Calculated properties

We ran optB88-vdW on TiScNa2O4 (P2/m) (keeping the Na2ScCrO4 lattice) and found that its net magnetization is 0.11 μ_B/atom.
When NpSe (Fm-3m) is calculated with DFT (LDA), the net magnetization is 1.94 μ_B/atom.
When AlNi2Mn (P4/mmm) is calculated with WC, the net magnetization is 1.05 μ_B/atom.
When Co2Pt2NiAl5 (Amm2) is calculated with DFT (r2SCAN), the net magnetization is 0.18 μ_B/atom.
We ran MGGAC on RuLaBa2O6 (R-3) (+3% axial strain along [0001] at fixed cross-section) and found that its net magnetization is 0.30 μ_B/atom.
We ran TASK on MoFeCa2O6 (P4/mmm) and found that its net magnetization is 0.52 μ_B/atom. Experiment gives MoFeCa2O6 (monoclinic double perovskite, P21/c) a saturation moment per atom of 0.37 μB (ceramic, SQUID magnetometry).
We ran TASK on VCdI4 (C2/m) and found that its net magnetization is 0.50 μ_B/atom.
We ran DFT (PBEsol) on ZnCoRhTa (F-43m) (ε_biax = +3.6% in the (110) plane) and found that its net magnetization is 0.00 μ_B/atom.
We ran BEEF-vdW on Pt9MnZr2 (P4/mmm) and found that its net magnetization is 0.38 μ_B/atom.
We ran DFT (LDA) on PtCo2FeN (P4/mmm) (ε_biax = -1% in the (001) plane) and found that its net magnetization is 1.10 μ_B/atom.
We ran DFT (r2SCAN) on ZnFe5 (Cmmm) and found that its net magnetization is 2.16 μ_B/atom.
We ran LDA+U on NpBr3 (P63/m) (ε_biax = +2.4% in the (0001) plane) and found that its net magnetization is 1.00 μ_B/atom.